First-principles data

crystal & space group & case & method & remark & V/N [Å3/atom] & experiment \\
\hline
Ga2Al4AsPSb4 & P3m1 & - & PET-OMAD-S (machine-learned potential) & - & 26.3 & - \\
Ba$_2$SnTiO$_6$ & Fm-3m & -1% strain applied along the [001] axis & MACE-MPA-0 (machine-learned potential) & - & 13.7 & - \\
B2 MgLi & Pm-3m & - & PET-OMAD-S (machine-learned potential) & - & 19.8 & - \\
CdZn$_3$O$_4$ & P1 & - & GGA-PBEsol & - & 12.9 & - \\
WMoCo$_3$Ru$_3$ & P-6m2 & at 10 GPa & PET-OMAD-S (machine-learned potential) & - & 12.2 & - \\
In$_2$Al$_5$PAs$_6$ & Cm & - & PET-OMAD-S+D3(BJ) (machine-learned potential) & - & 23.2 & - \\
Ca6SiGeN2 & Fm-3m & - & r²SCAN & - & 21.9 & - \\
AlB$_2$ & P6/mmm & - & MACE-MPA-0 (machine-learned potential) & - & 8.4 & - \\
ScAlO$_3$ & Cm & - & MACE-MPA-0 (machine-learned potential) & - & 11.4 & ScAlO3 (Pnma): volume = 9.30 Å³/atom (283 K, diffraction) \\
Li$_2$Al$_2$SiGe$_3$O$_{12}$ & P1 & +0.8% strain applied along the [100] axis & GGA-PBE & - & 10.8 & - \\
HfTi$_2$SiO$_8$ & C2/m & under biaxial strain of -1% in the (001) plane & GGA-PBE & - & 10.3 & - \\
Mg4ReN4 & P-43m & +1.5% biaxial strain in the (001) plane & MACE-MPA-0 (machine-learned potential) & - & 13.0 & - \\
NaLaSeTe & R3m & - & PET-MAD-S 1.6 (machine-learned potential) & - & 31.2 & - \\
LiBiSe$_2$ & R3m & - & MACE-MPA-0 (machine-learned potential) & doubtful: it relaxed to a cell whose proportions differ from the given one's by over 8% & 31.8 & - \\
Cs$_2$TaBiS$_6$ & Fm-3m & - & RPBE & - & 29.8 & - \\
Mg$_3$ZnSn$_2$O$_8$ & R-3m & +1.6% strain applied along the [0001] axis & rigid-ion Morse (force field) & - & 11.6 & - \\